Calculated properties

formula & space group & system & method & average volume per atom [Å³/atom] & observed \\
\hline
PdO$_2$ & R-3m & - & LDA+U & 11.1 & - \\
Cu$_2$Si & Fm-3m & - & GGA-PBEsol & 13.6 & - \\
TaV3Pt4Al4 & P-43m & - & HSE & 17.0 & - \\
GeIBr$_2$ & C2/m & under 4 GPa pressure & rVV10 & 30.3 & - \\
In$_2$At$_3$ & I4$_1$/amd & - & r²SCAN & 41.7 & - \\
InScMgSi & Pmmm & - & AM05 & 19.0 & - \\
PdNi$_3$Ru$_4$P$_4$ & P-43m & - & HSE & 12.9 & - \\
Re$_3$S$_5$Te & Cm & - & HSE06+D3(BJ) & 17.4 & - \\
W3CuAl2 & P2/m & - & PET-OMat-S (machine-learned potential) & 15.1 & - \\
ordered Cu$_2$ZrSe$_{1.5}$S$_{1.5}$ & Cm & - & r2SCAN+D3(BJ) & 19.5 & - \\
In$_3$Ag$_2$Ir & P2/m & - & HSE & 19.2 & - \\
P$_2$Se$_3$ & P-3m1 & - & MACE-MPA-0+D3(BJ) (machine-learned potential) & 21.0 & - \\
ε-InSe & P-6m2 & - & rVV10 & 30.7 & - \\
HfCaO$_3$ & R-3 & - & r²SCAN & 13.5 & - \\
CuPt & P4mm & - & BLYP & 14.8 & - \\
HfO$_2$ & P4$_2$/nmc & - & PET-OMAD-S (machine-learned potential) & 10.9 & HfO2 (P21/c): volume 11.53 Å³/atom (diffraction) \\
3C-SiC & - & - & WC & 10.3 & volume 10.35 Å³/atom (diffraction) \\
ordered InSe$_{0.75}$S$_{0.25}$ & R3m & under 1.5 GPa pressure & r2SCAN+D4 & 27.6 & - \\
ordered Cd$_{0.25}$Hg$_{0.25}$Zn$_{0.5}$Te & R3m & - & LDA & 30.2 & - \\
Ag3SbO4 & P-43n & - & HISS & 15.6 & - \\
GaZn$_2$SrGe & Fmm2 & - & vdW-DF3-opt2 & 19.9 & - \\
YAP (AlYO$_3$) & - & uniaxial [100] strain of +2.4% & rMS-RPBEl & 10.6 & unstrained AlYO3 (P63/mmc): volume 12.34 Å³/atom (diffraction) \\
chalcopyrite MgSiAs2 & I-42d & -1% biaxial strain in the (110) plane & GGA-PBEsol & 23.1 & - \\
CsBrCl$_2$ & R-3m & - & r²SCAN & 33.6 & - \\